{"formula": "Cu2ZnSnS4", "sg": "Pmn21", "xc": "PBEsol+D3(BJ)", "remark": "doubtful: it includes the strain energy of another functional's geometry", "formation energy per atom [eV per atom]": -0.5, "experiment": "Cu2ZnSnS4 (I-4): formation enthalpy -467.6 kJ/mol"}
{"formula": "In2ScAlO6", "sg": "R-3", "xc": "EV93", "electron effective mass [mₑ]": 0.36}
{"formula": "MgCd3Hg2Se6", "sg": "P3m1", "xc": "hybrid DFT (HSE06)", "lowest zone-centre optic mode frequency (negative when imaginary) [cm^-1]": 20.15}
{"formula": "Rb2CaCdF6", "sg": "Fm-3m, cubic", "xc": "AM05", "⟨ε∞⟩": 2.258, "n_avg (long-wavelength limit, mean over directions)": 1.503, "birefringence Δn (ne − no)": 0.000}
{"formula": "Bi-I", "xc": "PET-OMat-S (machine-learned potential)", "cell volume per atom [Å3/atom]": 37, "experiment": "volume 35.38 Å³/atom (diffraction)"}
{"formula": "LiAgZnIn", "sg": "F-43m", "xc": "DFT (PBEsol)", "bulk modulus K [GPa]": 67}
{"formula": "Ta2CrIr", "sg": "P4/mmm, tetragonal", "xc": "DFT (PBEsol)", "N(E) within ~0.2 eV of EF [states/eV per atom]": 0.688, "Fermi velocity averaged over the Fermi surface [10⁵ m/s]": 3.878, "isotropic shear modulus μ (Hill approximation) [GPa]": 66.49, "VRH-averaged elastic modulus E [GPa]": 184.0, "elastic constant C11 [GPa]": 301.2, "elastic constant C12 [GPa]": 234.8}
{"formula": "LiAu2BiCl6", "sg": "R-3, rhombohedral", "xc": "HLE16", "⟨ε∞⟩": 3.462, "n_avg (long-wavelength limit, mean over directions)": 1.861, "birefringence Δn (ne − no)": -0.197}
{"formula": "SrMg5P4", "sg": "P-3m1, trigonal", "xc": "PET-OMAD-S (machine-learned potential)", "cell volume per atom [Å3/atom]": 21}
{"formula": "LiMgZn3Al", "sg": "R3m, rhombohedral", "xc": "vdW-DF2", "remark": "doubtful", "N(E) within ~0.4 eV of EF [states/eV per atom]": 0.303}
{"formula": "CaHg3F8", "sg": "Pm-3m, cubic", "xc": "hybrid DFT (HSE06)", "remark": "doubtful: it includes the strain energy of another functional's geometry", "ΔH_mix relative to CaF2 (Fm-3m) and HgF2 (Fm-3m) [meV per atom]": 0.163}
{"formula": "Pb2SeS3", "sg": "Fmm2, orthorhombic", "xc": "TPSS", "cell volume per atom [Å3/atom]": 25}